## BaPt4Si4 in I4/m, (100) surface, 16.9 Å film
HSE06 hybrid DFT results
near-Fermi-level density of states (DOS, window half-width ≈ 0.2 eV): 0.223 states/eV per atom

## (110) Cr1 N5 Nb2 Ta2 surface in I4mm, film thickness 6.5 Å
r2SCAN+rVV10 results
remark: not the ground state
magnetic moment: 0.31 μB/atom

## (010) Ag1 Al3 Ti2 surface in Cmmm, film thickness 12.4 Å
r2SCAN meta-GGA results
average nearest-neighbor distance ⟨dNN⟩: 2.784 Å
distance between the top and bottom atomic planes of the slab: 10.38 Å
minimum atomic pair distance r_min: 2.784 Å

## Ag2CuInS4 in I-4, neutral Ag vacancy (site 2 of 2), 32-atom cell, from the pure elements
MACE-MPA-0 (machine-learned potential) results
defect formation energy: 1.37 eV

## Ca1 O8 Sr1 Y4 in Amm2
r2SCAN meta-GGA results
average volume per atom: 14.5 Å3/atom

## (11-20) Hg1 Mg2 Te4 Zn1 surface in P3m1, film thickness 4.5 Å
HSE06 hybrid DFT results
calculated band gap: 3.14 eV

## Y2ScGa9 in P4/mmm, Ti substituting for Y, 1 in 4
r2SCAN meta-GGA results
near-Fermi-level density of states (DOS, window half-width ≈ 0.4 eV): 0.365 states/eV per atom

## In3Al2Sb5 in R3m, (11-20) surface, 6.8 Å film
r2SCAN meta-GGA results
surface energy per unit area: 0.52 J/m2

## (010) Pd5 Sn1 surface in C2/m, film thickness 8.0 Å
r2SCAN meta-GGA results
work function Φ: 4.81 eV

## Ta6Nb2CN3 in P2/m, neutral N vacancy (site 1 of 3), 24-atom cell
HSE03 results
near-Fermi-level density of states (DOS, window half-width ≈ 0.4 eV): 0.434 states/eV per atom

## Cu4 Nb1 Rh1 in F-43m, Hf_Nb, 1 out of 4
r2SCAN-L results
substitutional energy: -1.10 eV

## Pt8 V1 in I4/mmm
HSE06 hybrid DFT results
formation enthalpy: -0.32 eV/atom

## Ca3 Ge4 Ru4 in I-43m, Ge_Ca (q = 0), 44-site supercell
N12 results
near-Fermi-level density of states (DOS, window half-width ≈ 0.4 eV): 0.548 states/eV per atom

## (100) Au3 Zr1 surface in Pmmn, film thickness 12.0 Å
GGA-PBEsol results
near-Fermi-level density of states (DOS, window half-width ≈ 0.2 eV): 0.594 states/eV per atom

## Ca2MnBiO6 in C2/m
r2SCAN meta-GGA results
remark: not the ground state
near-Fermi-level density of states (DOS, window half-width ≈ 0.2 eV): 0.189 states/eV per atom
spin polarisation near the Fermi level: 5.63 %
max. atomic spin moment ms: 2.737 μB

## Ag2 Ca1 Se4 Si1 in I222
HSEsol results
calculated minimum vertical band gap: 1.385 eV

## BaPt2Al2 in Cmme, Hg substituting for Al (4-fold site), 1 in 12
MACE-MPA-0 (machine-learned potential) results
remark: doubtful
substitutional energy: 0.95 eV

## O5 Ta2 in Pmmn
HSEsol results
calculated width of the largest electronic gap close to EF: 3.730 eV
calculated HOMO-LUMO energy gap ΔEHL: 3.730 eV
measured: O5 Ta2 (Amm2): band gap 4.0 eV (powder, diffuse reflectance)

## Ag3 Pd13 in Amm2, V_Pd (q = 0) (site 3 of 7), in the palladium-rich limit, using a cell of 32 atoms
TM results
remark: doubtful: it includes the strain energy of another functional's geometry
defect formation energy: 1.81 eV

## Au4 Ba3 La1 in P4/mmm, Au_La (q = 0), 32-site supercell
r2SCAN meta-GGA results
near-Fermi-level density of states (DOS, window half-width ≈ 0.4 eV): 0.728 states/eV per atom

## Pt9Cu3B5 in P-62m, neutral B-on-Pt antisite (3-fold site), 34-atom cell
HISS results
near-Fermi-level density of states (DOS, window half-width ≈ 0.4 eV): 0.216 states/eV per atom

## I4 Li1 Sc1 in C2/m, Te_I (next to 1 Li and 2 Sc), 1 out of 24
TM results
net spin magnetisation per cell: 1 μB
max. atomic spin moment ms: 0.388 μB

## (001) Br2 Cr1 surface in P42/mnm, film thickness 9.4 Å
r2SCAN meta-GGA results
magnetic moment: 1.33 μB/atom

## (100) Ir1 La1 Mg1 Si2 surface in I-4m2, film thickness 6.2 Å
N12 results
surface energy per unit area: 1.72 J/m2

## D019 WCo3 in P63/mmc, Mg substituting for Co, 1 in 18
r2SCAN meta-GGA results
lattice parameter along the a axis: 5.096 Å
unit cell dimension c: 4.133 Å
average bond length at the dopant site (12 nearest neighbors): 2.593 Å
relative change in volume per atom: 1.851 %

## Pd2 Si2 Zr1 in Cmc21, V_Zr (q = 0), 30-site supercell
rev-vdW-DF2 results
near-Fermi-level density of states (DOS, window half-width ≈ 0.4 eV): 0.435 states/eV per atom

## Mo1 Ta3 W1 in C2/m
GGA-PBEsol results
lowest zone-center optical phonon frequency (negative if imaginary): 115.3 cm-1

## B2 Ba2 O6 Sr1 in R-3m, Pb_Sr, 1 out of 4
GGA-PBEsol results
calculated width of the largest electronic gap close to EF: 3.578 eV
calculated HOMO-LUMO energy gap ΔEHL: 3.578 eV

## Ag1 Cu3 Li4 O8 Sr4 in Pm
r2SCAN meta-GGA results
electron band mass: 1.16 mₑ

## Ca1 O4 Pt2 in P42/mmc, Sb_Pt, 1 out of 8
HSE03 results
near-Fermi-level density of states (DOS, window half-width ≈ 0.4 eV): 0.342 states/eV per atom

## Pt1 Se3 Ta1 Te1 in Cm, 2D slab, 2 monolayers
MS0 results
near-Fermi-level density of states (DOS, window half-width ≈ 0.2 eV): 0.533 states/eV per atom

## Au1 Ba4 Rh2 Zn1 in P-6m2, Zn_Au (q = 0), 32-site supercell
BEEF-vdW results
near-Fermi-level density of states (DOS, window half-width ≈ 0.4 eV): 0.774 states/eV per atom